Simulation summary

Formula; Space group; System; experiment; Theory; Result
cubic europium; Im-3m, #229; -; Eu (bcc, Im-3m): shear modulus 7.9 GPa (300 K), Young's modulus 18.2 GPa (298 K), Poisson's ratio 0.152; r2SCAN0; "isotropic shear modulus 11.1 GPa; effective isotropic Young modulus Y 26.0 GPa; Poisson's ratio of a randomly oriented polycrystal 0.175"
chalcopyrite AgInSe2; I-42d; -; volume 27.00 Å³/atom (diffraction); vdW-DF2; mean atomic volume 31.8 Å3/atom
orthorhombic CsLu7S11; Cmce, #64; -; -; RPBE; formation energy -1.94 eV atom⁻¹
Ru2MnGe; Fm-3m; -; -; HSE06; formation energy -0.42 eV atom⁻¹
orthorhombic C2LuNi; Amm2, #38; -; C2LuNi (monoclinic CDW superstructure, Cm): Debye temperature 500 K (single crystal, calorimetric, low temperature specific heat); PBE+D3; "compressional wave velocity v_p 5.81 km s⁻¹; v_T 3.38 km s⁻¹; Debye temperature θ_D 493 K"
rock-salt CsH; Fm-3m; -; volume 32.40 Å³/atom (diffraction); LAK; mean atomic volume 32.3 Å3/atom
cubic thallium(III) oxide; -; -; volume 14.65 Å³/atom (diffraction); r2SCAN+rVV10; mean atomic volume 14.7 Å3/atom
kagome Fe3Sn2; -; -; -; r²SCAN; mean atomic volume 16.5 Å3/atom
CsLaP4O12; P21; on the r2SCAN structure; -; PBEsol-1/2; theoretical smallest direct band-gap energy E_g,dir 7.82 eV
orthorhombic CuRbSe3Zr; Cmcm, #63; -; -; optB86b-vdW; mean atomic volume 24.9 Å3/atom
Pb7Bi4Se13; C2/m; -; a = 13.991, b = 4.262, c = 23.432 Å (300 K, on the paper's own axes); vdW-DF-cx; "a 14.049 angstrom; length of lattice vector b 4.217 angstrom; unit cell dimension c 23.506 angstrom; β angle 96.80 degrees"
rhombohedral As2LiSn2; R-3m, #166; -; -; vdW-DF-cx; formation energy -0.26 eV atom⁻¹